First-principles data

compound, space group, case, functional, remark, result, experimental value
In3NP2, "I-4m2, no. 119", "In-site Fe (next to 2 N and 2 P), 1 in 15", HISS, -, calculated widest gap near the Fermi level 0.812 eV; calculated gap between filled and empty levels 0.812 eV; net spin moment of the cell 5 μB; largest spin moment on one atom 3.839 μB, -
wolframite nickel tungstate, -, "W-site Ga, 1 in 4", HISS, not the ground state, calculated widest gap near the Fermi level 1.840 eV; calculated gap between filled and empty levels 1.840 eV; net spin moment of the cell 5 μB; largest spin moment on one atom 1.755 μB, "NiWO4 (P2/c): optical gap = 3.0 eV (from a Tauc plot that assumes an indirect gap, at room temperature, by optical absorption, on a platelet of compacted powder)"
RuSi15Ge16, "I-43m, no. 217", -, HSE06, -, calculated widest gap near the Fermi level 1.172 eV; calculated gap between filled and empty levels 1.172 eV, -
Zn5MgS5Te, "P3m1, no. 156", "neutral Zn self-interstitial, 48-atom cell", PBEsol, -, calculated widest gap near the Fermi level 0.299 eV; calculated gap between filled and empty levels 0.299 eV, -
OsRuTe4, "P2/m, no. 10", -, LC-ωPBE, -, calculated widest gap near the Fermi level 5.174 eV; calculated gap between filled and empty levels 5.174 eV, -
ordered Ga0.375Al0.625N, "Pm, no. 6", -, PBEsol, -, calculated widest gap near the Fermi level 3.193 eV; calculated gap between filled and empty levels 3.193 eV, -
Sr2Sb2O2S3, "C2/m, no. 12", "neutral O self-interstitial, 27-atom cell", HSE06, -, calculated widest gap near the Fermi level 2.088 eV; calculated gap between filled and empty levels 2.088 eV, "undoped Sr2Sb2O2S3 (P21/c): band gap = 2.44 eV (powder, diffuse reflectance)"
ZnHgCd2Te4, "Amm2, no. 38", "Zn-site vanadium, 1 in 4", HSE06, -, calculated widest gap near the Fermi level 0.845 eV; calculated gap between filled and empty levels 0.845 eV; net spin moment of the cell 3 μB; largest spin moment on one atom 2.718 μB, -
Ga2InP3, "P2, no. 3", "neutral P monovacancy (next to 3 Ga and 1 In), 24-atom cell", HSE06, -, calculated widest gap near the Fermi level 0.538 eV, -
Al3Ga2InN6, "P31m, no. 157", "Ga-site Ge, 1 in 6", r2SCAN, -, calculated widest gap near the Fermi level 2.515 eV; calculated gap between filled and empty levels 0.000 eV, -
Pd5Na10S9O, "P1, no. 1", far pair, HSE12, -, calculated widest gap near the Fermi level 2.492 eV; calculated gap between filled and empty levels 2.492 eV, -
In3GaSe4, P-1, -, HSE06+D3(BJ), -, calculated widest gap near the Fermi level 0.776 eV; calculated gap between filled and empty levels 0.776 eV, -
ordered Mg0.75Zn0.25O, "Imm2, no. 44", -, vdW-DF2, -, calculated widest gap near the Fermi level 2.365 eV; calculated gap between filled and empty levels 2.365 eV, -
RbAuS2O8, P-1, "neutral Au interstitial, 36-atom cell", HSE06, -, calculated widest gap near the Fermi level 2.120 eV; calculated gap between filled and empty levels 2.103 eV; net spin moment of the cell 1 μB; largest spin moment on one atom 0.543 μB, -
Na2CdSnBr6, R3, "In substituting for Sn, 1 in 4", PBE0, doubtful, calculated widest gap near the Fermi level 1.510 eV, -
Bi2CuKS4, "P2_1, no. 4", "Cu-site Cd, 1 in 4", BEEF-vdW, -, calculated widest gap near the Fermi level 0.681 eV; calculated gap between filled and empty levels 0.000 eV, -
Ta4In4CO15, "P1, no. 1", -, PBEsol, doubtful, calculated widest gap near the Fermi level 0.839 eV, -
Al3Ga3In2P8, "Pm, no. 6", "neutral Ga antisite on the In site (site 1 of 2), 32-atom cell", LDA, -, calculated widest gap near the Fermi level 1.212 eV; calculated gap between filled and empty levels 1.212 eV, -
ordered Ga0.4Al0.6N, "C2/m, no. 12", -, HSE06, -, calculated widest gap near the Fermi level 3.948 eV; calculated gap between filled and empty levels 3.948 eV, "Ga0.4Al0.6N (alloy, P63mc): band gap = 5.0 eV (film, 10 K, band-edge photoluminescence peak)"
Cu2TeCl6, -, "neutral Te monovacancy in a sheet, 36-atom cell", PBEsol, -, calculated widest gap near the Fermi level 1.431 eV; calculated gap between filled and empty levels 0.000 eV, -
HgTlCl3, "Pnma, no. 62", -, PBEsol, -, calculated widest gap near the Fermi level 2.538 eV; calculated gap between filled and empty levels 2.538 eV, "band gap = 2.74 eV (single crystal, 292 K, optical absorption edge)"
ZrHfSrBaO6, "P2_1, no. 4", "Ba-site Sc, 1 in 4", LC-ωPBE, doubtful, calculated widest gap near the Fermi level 5.690 eV; calculated gap between filled and empty levels 5.690 eV, -
GaIn2Ag3Se6, "C2, no. 5", -, B3PW91, -, calculated widest gap near the Fermi level 1.395 eV; calculated gap between filled and empty levels 1.395 eV, -
trivanadium heptoxide, "Pmmn, no. 59", "neutral O monovacancy (site 1 of 3), 40-atom cell", rVV10, "doubtful: the moment doesn't fit the electron count, so bands are partly filled on this k-mesh", calculated widest gap near the Fermi level 1.437 eV; calculated gap between filled and empty levels 0.000 eV, -
alpha-strontium cyanamide, -, "N-site Ge (site 1 of 2), 1 in 16", HSE06, -, calculated widest gap near the Fermi level 1.834 eV; calculated gap between filled and empty levels 1.099 eV; net spin moment of the cell 1 μB; largest spin moment on one atom 0.108 μB, -
AgGaSTe, I212121, "Se substituting for Te, 1 in 8", HSE06, -, calculated widest gap near the Fermi level 1.563 eV; calculated gap between filled and empty levels 1.563 eV, -
TlRbC2O6, "R-3, no. 148", -, r2SCAN, -, calculated widest gap near the Fermi level 2.272 eV; calculated gap between filled and empty levels 2.272 eV, -
Ga5In2Sb7, "P1, no. 1", -, PBE0, -, calculated widest gap near the Fermi level 1.370 eV; calculated gap between filled and empty levels 1.370 eV, -
Bi4Sb2S2Te7, -, "Bi-site Cd (site 2 of 4) in a sheet, 12.5% Cd", r2SCAN, -, calculated widest gap near the Fermi level 1.012 eV; calculated gap between filled and empty levels 0.000 eV, -
Al6GaYN8, "P-42m, no. 111", "Y-site Ba, 1 in 4", PBEsol, -, calculated widest gap near the Fermi level 1.899 eV; calculated gap between filled and empty levels 0.072 eV, -
tin disulfide, "R-3m, no. 166", -, HSE06+D3(BJ), -, calculated widest gap near the Fermi level 1.865 eV; calculated gap between filled and empty levels 1.865 eV, "SnS2 (2H, P-3m1): band gap = 2.2 eV (indirect)"
AlInCu2S3Se, "P1, no. 1", "Cu-site Mn (site 1 of 2), 1 in 8", r2SCAN+rVV10, -, calculated widest gap near the Fermi level 0.817 eV; calculated gap between filled and empty levels 0.000 eV, -